DFT results

B20 RuGe [#198], uniaxially strained by +1.5% along [001], zero transverse strain by r2SCAN0 (remark: doubtful) -> theoretical E_gap 1.3 eV [observed: unstrained RuGe (B20 cubic, P213): band gap = 0.15 eV (ceramic, electrical resistivity)]
rhombohedral InGa4Al2Sb7 [#160] by MACE-MPA-0 (machine-learned potential) -> volume per atom 31 A^3/atom
tetragonal PdInSb4 [#123] by HSE06 -> theoretical E_gap 0.0 eV
orthorhombic Al5Sb3Te3 [#25] by DD-RSH-CAM -> theoretical E_gap 1.4 eV
monoclinic LaSc3As4Se4 [#6] by r2SCAN -> volume per atom 21 A^3/atom
monoclinic Co3Pd8 [#12] by SevenNet-l3i5 (machine-learned potential) -> volume per atom 14 A^3/atom
WGeSi2O8 [P3] by PBEsol -> density of states N(E) averaged over approximately E_F ± 0.4 eV 0.463 states/eV per atom
orthorhombic Fe5Ge2 [#72], (001)-plane biaxial strain: +1% by HSE06 -> theoretical E_gap 0.0 eV
B2 CoGa, (111)-plane biaxial strain: +1.5% by HSE06 -> theoretical E_gap 0.0 eV
orthorhombic Ca2Ir2Al [#71], -0.75% uniaxial strain parallel to [001] by r2SCAN -> unit-cell parameter a 3.970 angstrom, b-axis length 5.707 angstrom, unit-cell parameter c 9.002 angstrom, density ρ 8.004 g/cc, mean nearest-neighbour (NN) spacing 2.712 angstrom, minimum first-shell distance around Ir 2.518 angstrom
tetragonal SrCuV2F11 [#87] by PBE+U -> volume per atom 12 A^3/atom
orthorhombic MgLa3O [#47] by optB86b-vdW -> density of states N(E) averaged over approximately E_F ± 0.2 eV 1.020 states/eV per atom
Ga2AlN2Sb [P63mc] by r2SCAN+rVV10 (remark: doubtful) -> density of states N(E) averaged over approximately E_F ± 0.4 eV 0.181 states/eV per atom
cubic ZnTe, [110], [001] shear strain component = +2.25% by SG4 -> CBM effective mass 0.09 m0 [observed: unstrained ZnTe (cubic, F-43m): electron mass = 0.122 m_e]
trigonal ZrV2Se4Te2 [#156], ferromagnetic order by rev-vdW-DF2 -> E_f -0.7 eV per atom
V5C3P2 [R-3m], on the lattice of Ti5C3P2 by HSE06 -> theoretical E_gap 0.0 eV
tetragonal ordered Sn0.625Ge0.375O [#99], P4mm ordering, 17% unlike pairs by LDA (remark: doubtful: the gap is so narrow that the bands may be crossed or inverted) -> theoretical minimum vertical band gap 0.476 eV
triclinic Na3Cu3Sb2Se2S6 [#1] by r2SCAN -> E_f -0.6 eV per atom
tetragonal ordered In0.5Al0.5P [#115], +3% uniaxial strain parallel to [001] by r2SCAN -> volume per atom 23 A^3/atom
baddeleyite TiO2 by evGW@r2SCAN -> theoretical E_gap 4.4 eV [observed: TiO2 (anatase, I41/amd): band gap = 3.27 eV (powder, UV-Vis diffuse reflectance)]
hexagonal RuSi [#194] by rSCAN (remark: doubtful: it includes the strain energy of another functional's geometry) -> ΔE (vs. P4/nmm phase) 67.69 meV per atom
orthorhombic CoNiB [#39], (100)-plane biaxial strain: +0.75% by PBEsol -> unit-cell parameter a 6.916 angstrom, b-axis length 4.180 angstrom, unit-cell parameter c 7.025 angstrom, density ρ 8.401 g/cc, mean nearest-neighbour (NN) spacing 2.101 angstrom, minimum first-shell distance around B 2.090 angstrom
orthorhombic Cs2AuBi [#63], (100)-plane biaxial strain: +3% by r2SCAN -> CBM effective mass 0.23 m0
CaAl2S4 [I4/m] by AFQMC -> cohesive energy per atom 4.608 eV per atom